In<sub>2</sub>PSb [P3m1, No. 156] was studied in PBEsol, where its bulk modulus equals 51 GPa.
Co<sub>2</sub>FeMnNi<sub>4</sub> [P-4m2, No. 115] was studied in MACE-MPA-0 (machine-learned potential), where its bulk modulus equals 185 GPa.
AsIn<sub>2</sub>P [Pm, No. 6] was studied in SevenNet-l3i5 (machine-learned potential), where its bulk modulus equals 52 GPa.
cubic cadmium fluoride was studied in r²SCAN, where its bulk modulus equals 115 GPa. In the lab, CdF2 (Fm-3m) shows a bulk modulus of 106 GPa.
VN [P63/mmc] was studied in r²SCAN, where its bulk modulus equals 342 GPa. In experiments on VN (Fm-3m), the bulk modulus is 268 GPa (single crystal, film, Voigt-Reuss-Hill average of measured single-crystal elastic constants).
Fe2PtNi [I4/mmm] was studied in EAM (force field), where its bulk modulus equals 173 GPa.
Within SevenNet-0 (machine-learned potential), Al<sub>2</sub>SSe [Pmn2<sub>1</sub>, No. 31] is found to have a bulk modulus of 18 GPa.
iron [Fm-3m, No. 225] was studied in PBE (remark: doubtful), where its bulk modulus equals 285 GPa. When Fe (α, bcc, Im-3m) is measured, the bulk modulus is 173 GPa (single crystal, 298 K, derived from measured single-crystal elastic constants).